DFT results

compound	symmetry	case	theory	result	experiment
SrCuInS3	Cmcm	-1.5% uniaxial strain along [001], other dimensions held	hybrid DFT (HSE06)	computed lowest direct band-gap energy E_dir 1.633 eV	-
Y8ON	C2	-	DFT (r2SCAN)	min. N–1NN distance 2.188 Å; maximum distance from N to its first-shell neighbors 2.197 Å	-
InMoN2	Pmm2	-	DFT (PBEsol)	electronic DOS in a window of about ±0.2 eV centered on the Fermi energy 0.518 states/eV per atom; mean magnitude of the group velocity on the Fermi surface 3.882 10⁵ m/s	-
ScAsS	P4/nmm	-	LAK	ΔH_f -1.4 eV atom⁻¹	-
YRu3AlBi	P-6m2	-	HSEsol	computed band-gap energy 0.0 eV	-
TeSe3O	P1	+1.5% (001) biaxial strain	DFT (PBEsol)	directionally averaged hole effective mass (harmonic mean) 0.754 m_e; energy difference ΔE with respect to the unstrained lattice 1.387 meV per atom; direction-averaged in-plane stress σ_ip (positive for tension) 0.610 GPa	-
AuCuFe2O4	P-6m2	-	PBEsol+SOC	net magnetic moment μ 1.1 μB/atom	-
orthorhombic NiGe	-	-1% (001) biaxial strain	DFT (r2SCAN)	unit-cell edge length a 5.272 Å; b lattice parameter 3.399 Å; length of lattice vector c 5.867 Å; ρ 8.296 g/cm3; avg. NN distance r_NN 2.319 Å; min. Ni–1NN distance 2.319 Å	NiGe (Pnma): a = 5.4, b = 3.45, c = 5.85 Å (powder, X-ray diffraction, on the paper's own axes)
Pb2Mg3S4Se	R3m	-	DFT (PBEsol)	computed band-gap energy 0.9 eV	-
ScAgO2	P63/mmc	at the lattice parameters of LuAgO2	hybrid DFT (HSE06)	elastic tensor component C33 222.9 GPa; elastic tensor component C44 23.50 GPa; Poisson's ratio (Voigt–Reuss–Hill average) 0.270; polycrystalline longitudinal elastic wave velocity v_l 5.162 km s⁻¹; transverse sound velocity v_t of the polycrystalline aggregate 2.896 km s⁻¹; θ_D^el 381.5 K	-
Ru2P2SeS	P-1	P-1 order with 64% unlike pairs	PET-OMAD-S (machine-learned potential)	mean atomic volume 15 Å^3/atom	-
Rh7Sn3	C2/m	pressurized to 6 GPa	revTPSS	electronic DOS in a window of about ±0.2 eV centered on the Fermi energy 0.588 states/eV per atom	-